{"formula": "NaAuO2", "sg": "P21/c", "xc": "HSE06", "calculated band gap [eV]": 3.30}
{"formula": "HgZn2Sb3", "sg": "P21/c", "case": "temperature: 300", "xc": "r2SCAN", "share of the heat-carrying phonons' scattering that is by four-phonon collisions at 300 K by the Boltzmann equation in r2SCAN [%]": 21.8, "free path beyond which half of the heat is carried at 300 K by the Boltzmann equation in r2SCAN [nm]": 81.7}
{"formula": "W2ReTc", "sg": "Fm-3m", "xc": "r2SCAN", "formation energy [eV/atom]": 0.05}
{"formula": "rock salt MgS", "xc": "r2SCAN+rVV10", "density [g/cm³]": 2.68, "energy above competing phases [meV/atom]": -846, "cohesive energy [eV/atom]": 4.15, "observed": "density 2.7 g/cm³, cohesive energy 4 eV per atom (from formation heats)"}
{"formula": "Y3CS", "sg": "C2", "xc": "PBEsol", "formation energy [eV/atom]": -1.07}
{"formula": "HfNbONS2", "sg": "P21", "xc": "r2SCAN", "electronic permittivity by r2SCAN": 9.35}
{"formula": "V2C", "sg": "Pbcn", "xc": "r2SCAN", "magnetic moment [μB/atom]": 0.00}
{"formula": "MgAlSiP3", "sg": "Cm", "xc": "G0W0@r2SCAN", "calculated least direct gap by G0W0 with spin-orbit coupling [eV]": 1.63, "calculated excess of the least direct gap over the band gap by G0W0 with spin-orbit coupling [eV]": 0.00}
{"formula": "Mg4Nb2WO12", "sg": "R-3", "xc": "r2SCAN", "remark": "without LO-TO splitting", "highest zone-center phonon [cm-1]": 868}
{"formula": "LiBC", "sg": "P63/mmc", "xc": "r2SCAN with the gap of HSE06, with independent particles", "highest principal refractive index at 1550 nm": 3.29}
{"formula": "LaTaO4", "sg": "Pbca", "xc": "r2SCANh", "electronic permittivity": 4.42, "lowest optical vibration at Γ [cm⁻¹]": -88, "highest vibration at Γ, with the longitudinal shift [cm⁻¹]": 928, "observed": "LaTaO4 (monoclinic P21/c): electronic permittivity 4.63 (ceramic, 300 K, infrared reflectivity fit)"}
{"formula": "Na3V5O14", "sg": "P-1", "xc": "HSE06", "calculated band gap [eV]": 3.69}
{"formula": "galaxite (MnAl2O4)", "xc": "r2SCAN+U", "energy to sulfide it with H2S [eV per H₂S]": -0.41}
{"formula": "Pb3O4", "sg": "Pbam", "xc": "HSE06 with spin-orbit coupling", "calculated band gap [eV]": 1.82, "observed": "Pb3O4 (red lead, P42/mbc): band gap 2.14 eV"}
{"formula": "Ag3Ru4Te8SBr", "sg": "P21", "xc": "r2SCAN+rVV10", "formation energy [eV/atom]": -0.31}
{"formula": "(211) ThRu3C surface", "sg": "Pm-3m", "xc": "r2SCAN+rVV10", "surface energy [J/m2]": 2.69}
{"formula": "Hg9Al2Ge4F24", "sg": "P-3", "xc": "r2SCAN+D4", "formation energy [eV/atom]": -2.26}
{"formula": "rutile-type ZrO2", "xc": "PBEsol", "formation energy [eV/atom]": -3.45, "observed": "ZrO2 (baddeleyite, P21/c): formation enthalpy -1100.6 kJ/mol (298 K)"}
{"formula": "SrCuTeF", "sg": "P4/nmm", "case": "element: Te", "xc": "harmonic phonons in HSE06 (as a correction to r2SCAN's)", "lowest optical phonon at Γ (negative if imaginary) by HSE06 [cm⁻¹]": 38, "highest phonon at Γ without the LO shift by HSE06 [cm⁻¹]": 264, "lowest phonon among the waves that double the cell (negative if imaginary) by HSE06 [cm⁻¹]": 18, "most imaginary phonon (negative, or 0 if there is none) by HSE06 [cm⁻¹]": 0, "top of the phonon spectrum by HSE06 [cm⁻¹]": 349, "mean phonon frequency by HSE06 [cm⁻¹]": 136}
{"formula": "AsTeSe4", "sg": "C2/m", "xc": "the Boltzmann equation for a metal (on r2SCAN's electron-phonon coupling, with PBEsol's spin-orbit correction)", "mean free path of electrons at 300 K in r2SCAN, with any correction for spin-orbit coupling [nm]": 3.5, "phonon-limited resistivity at 300 K in r2SCAN, with any correction for spin-orbit coupling [μΩ cm]": 81.92, "resistivity at 300 K of a square wire 8 nm wide in r2SCAN, with any correction for spin-orbit coupling [μΩ cm]": 88.3, "Drude lifetime of the electrons at 300 K in r2SCAN, with any correction for spin-orbit coupling [fs]": 6.8, "ratio of the highest to the lowest resistivity by direction": 2.10, "phonon-limited resistivity at 300 K along the best direction [μΩ cm]": 65.89}
{"formula": "Hf2TiO3", "sg": "P-62m", "xc": "r2SCAN", "magnetic moment [μB/atom]": 0.00}
{"formula": "As4S3", "sg": "P213", "case": "temperature: 600, bands: hse06, doping: 21", "xc": "Boltzmann transport at a constant relaxation time (r2SCAN's bands fitted to HSE06's, with spin-orbit coupling)", "Seebeck coefficient with 10²¹ electrons per cm³ at 600 K from the bands alone [μV/K]": -119, "conductivity mass with 10²¹ electrons per cm³ at 600 K [mₑ]": 3.62, "complexity factor with 10²¹ electrons per cm³ at 600 K": 0.5, "peak power factor with electrons at 600 K for 10 fs [μW/(cm K²)]": 14.1, "peak power factor with electrons at 600 K for 10 fs along the best axis [μW/(cm K²)]": 14.1, "ratio of the best axis's peak power factor with electrons at 600 K to the worst axis's at that doping": 1.0}
{"formula": "NdAsO3", "sg": "P21/m", "xc": "HSE06", "remark": "4f levels left out", "calculated least direct gap [eV]": 3.90, "calculated band gap with spin-orbit coupling [eV]": 3.89}
{"formula": "GdAuO3", "sg": "Pnma", "xc": "HSE06", "calculated band gap [eV]": 2.72}